According to SevenNet-l3i5 (machine-learned potential), tetragonal intermetallic Pt12In2AlGa (I4/mmm) has a Voigt–Reuss–Hill shear modulus of 56.97 GPa, a polycrystalline Young's modulus (Hill) of 156.8 GPa, an elastic constant C11 of 303.5 GPa, an elastic constant C12 of 160.2 GPa, an elastic constant C13 of 178.2 GPa and an elastic constant C33 of 268.2 GPa. According to r2SCAN+D3(BJ)+SOC, tetragonal Ba2Nb5O9 (barium niobium oxide) (P4/mmm) (+1.5% isotropic strain within the (100) plane) has a density of electronic states g(E) within roughly 0.4 eV on either side of the Fermi level of 0.180 states/eV per atom, a strain energy of 7.655 meV atom⁻¹ and an average in-plane stress (σ_xx + σ_yy)/2 (tensile > 0) of 5.954 GPa. At the SevenNet-0 (machine-learned potential) level, rhombohedral AlGa2B2As5 (R3m) (R3m ordering, 30% unlike pairs) shows a B_0 of 72 GPa. According to MACE-MPA-0 (machine-learned potential), orthorhombic Ir2CoMoTa2Si3 (Amm2) has a Voigt–Reuss–Hill shear modulus of 105.0 GPa, a polycrystalline Young's modulus (Hill) of 276.6 GPa, a Poisson's ratio (Voigt–Reuss–Hill average) of 0.317, a v_L (polycrystal) of 5.496 km s⁻¹, a transverse acoustic velocity v_T in polycrystalline form of 2.846 km s⁻¹ and a Debye temperature from elastic constants of 393.3 K. At the DFT-PBEsol level, rhombohedral Hf3Si3N8 (R3) (+4.5% isotropic strain within the (0001) plane) shows an electron effective mass m* of 1.75 m_0. In experiments on Bi2Te3 (R-3m), the volume is 33.87 Å³/atom (diffraction). At the rev-vdW-DF2 level, orthorhombic Bi2Te3 (bismuth telluride) (Fmm2) shows an atomic volume of 35.8 Å³/atom. At the AM05 level, monoclinic Ga3AsSb2 (Cm) (remark: doubtful: it includes the strain energy of another functional's geometry) shows a ΔE_f of 0.00 eV/atom. At the GLLB-SC level, tetragonal CaTiPb2O6 (calcium titanium lead oxide) (P4mm) ((001) plane strained biaxially by +1.5%, remaining dimensions unchanged) shows a calculated bandgap energy of 1.35 eV. At the r2SCAN+D3(BJ) level, monoclinic Sc4S2TeSeCl4 (Cm) shows an atomic volume of 24.9 Å³/atom. At the DFT-PBEsol level, trigonal ScGaN2 (scandium gallium nitride) (P3m1) (at 1.5 gigapascals) shows a dilatation ΔV/V of -0.941 %. According to SOGGA11, monoclinic Nb2V2S5Se3 (Pm) (FM state) has a density of electronic states g(E) within roughly 0.4 eV on either side of the Fermi level of 0.618 states/eV per atom, a spin polarisation in the vicinity of the Fermi level of 4.22 % and a maximum local spin moment of 0.473 μB. At the MACE-MPA-0 (machine-learned potential) level, orthorhombic intermetallic Co3PtCu2 (Amm2) shows an atomic volume of 12.2 Å³/atom. At the r2SCAN0 level, triclinic C10H8BCl2N2 (P-1) (at 2 gigapascals) shows a calculated E_g^dir of 1.113 eV. At the SCAN level, orthorhombic intermetallic RuNiCu (Imm2) (at 2.5 gigapascals) shows an atomic volume of 11.6 Å³/atom. At the DFT (LDA) level, 1T-TiS2 (P-3m1) shows an elastic constant C13 of 15.60 GPa, an elastic constant C33 of 67.04 GPa, an elastic constant C44 of 23.90 GPa and a Poisson's ratio (Voigt–Reuss–Hill average) of 0.199. At the PET-OMAD-S (machine-learned potential) level, HfTiSb (P-62m) shows a Voigt–Reuss–Hill shear modulus of 45.35 GPa, a polycrystalline Young's modulus (Hill) of 121.2 GPa, an elastic constant C11 of 182.3 GPa, an elastic constant C12 of 82.32 GPa, an elastic constant C13 of 109.4 GPa and an elastic constant C33 of 143.6 GPa.